Computed values

## h-TiAl2
DFT-PBE results
density of states within about 0.2 eV of the Fermi energy: 0.425 states/eV per atom

## InGaPSb (space group P3m1, no. 156), (11-20)-oriented surface, 4.2 Å thick film
DFT-PBEsol results
average nearest-neighbor distance: 2.431 Å
slab thickness between the outermost nuclei: 3.215 Å
shortest interatomic distance: 2.296 Å

## In2GaN3 (space group I-4m2, no. 119), (1 0 0)-oriented surface, 5.2 Å thick film
SCAN results
electron affinity: 4.77 eV

## Zr3WRu2Si3 (space group Amm2, no. 38)
DFT-r2SCAN results
density of states within about 0.2 eV of the Fermi energy: 0.357 states/eV per atom

## RbCuBr3 (space group Pbcn, no. 60), (0 1 0)-oriented surface, 12.2 Å thick film
DFT-PBEsol results
remark: not the ground state
average nearest-neighbor distance: 2.642 Å
slab thickness between the outermost nuclei: 9.845 Å
shortest interatomic distance: 2.446 Å

## hafnium (space group P6/mmm, no. 191), (0001)-oriented surface, 13.1 Å thick film
revPBE results
WF: 3.12 eV
experiment: Hf (P63/mmc): work function 3.9 eV (commercially pure, 0.2-3% Zr)

## FeNiTe2 (space group P-3m1, no. 164), (11-20)-oriented surface, 5.8 Å thick film
DFT-PBEsol results
remark: doubtful
density of states within about 0.2 eV of the Fermi energy: 1.147 states/eV per atom

## Zr2AlN MAX phase
DFT-r2SCAN results
density of states within about 0.2 eV of the Fermi energy: 0.365 states/eV per atom

## boron nitride (space group P-6m2, no. 187)
HSE06@PBE results
theoretical Eg (direct): 5.856 eV
experiment: BN (hexagonal (layered), P63/mmc): smallest direct gap 6.42 eV (film, 300 K, photocurrent excitation spectroscopy)

## NbMoN2 (space group P-6m2), In substituting for Mo, 1 in 9
DFT-PBEsol results
substitution energy: 2.13 eV

## Nb2CN (space group R-3m), Ti substituting for Nb, 12.5% Ti
DFT-r2SCAN results
density of states within about 0.4 eV of the Fermi energy: 0.296 states/eV per atom

## AlH3 (space group Pnnm), (001) surface, 8.6 Å film
HSE06@PBE results
E_vac − E_VBM: 6.45 eV

## BaSrMoO4 (space group I4mm, no. 107)
PBEsol+U results
density of states within about 0.4 eV of the Fermi energy: 0.379 states/eV per atom

## GaAl5AsP5 (space group Pmm2, no. 25), neutral Al-on-P antisite (AlP) (next to 2 Al and 2 Ga), 24-atom supercell, elemental reference states
PBE+D3(BJ) results
remark: doubtful: it includes the strain energy of another functional's geometry
formation enthalpy: 3.59 eV

## low quartz (silica), (0001)-oriented surface, 9.1 Å thick film
DFT-PBE results
E_vac − E_VBM: 8.12 eV
experiment: SiO2 (amorphous): ionisation energy 9.4 eV

## hexagonal pentatitanium trisilicide, neutral Ti self-interstitial (Ti_i), 32-site supercell, μ_Si at the Si-rich limit
DFT-PBEsol results
formation enthalpy: 3.80 eV

## InScNP (space group R3m, no. 160), (11-20)-oriented surface, 5.6 Å thick film
DFT-PBE results
theoretical energy gap: 0.99 eV

## HfZrCSi (space group Pmc21, no. 26)
r2SCAN+D3(BJ) results
remark: doubtful: it includes the strain energy of another functional's geometry
E_form: -0.51 eV per atom

## beta-MoSi2 (space group P6222), neutral Li interstitial, 27-atom cell
DFT-PBEsol results
theoretical energy separation between the highest filled and lowest empty states: 0.000 eV

## cobalt aluminide (space group R-3m, no. 166), (10-10)-oriented surface, 3.9 Å thick film
revPBE results
remark: doubtful: it includes the strain energy of another functional's geometry
surface energy σ: 1.77 J/m²

## AgIn2, (101)-cut slab, about 9 Å thick, with gold in place of the outermost indium
DFT-PBE results
WF: 3.90 eV

## YVO4 (space group I41/amd), (110) surface, 7.5 Å film
PET-OMAD-S (machine-learned potential) results
surface energy σ: 0.82 J/m²

## WMo2Si6 (space group C222, no. 21), (0 0 1)-oriented surface, 6.6 Å thick film
DFT (LDA) results
remark: doubtful: it includes the strain energy of another functional's geometry
surface energy σ: 2.34 J/m²

## Bi2IBr (space group C2/m, no. 12)
MACE-MPA-0+D3(BJ) (machine-learned potential) results
V/N: 38.1 Å³/atom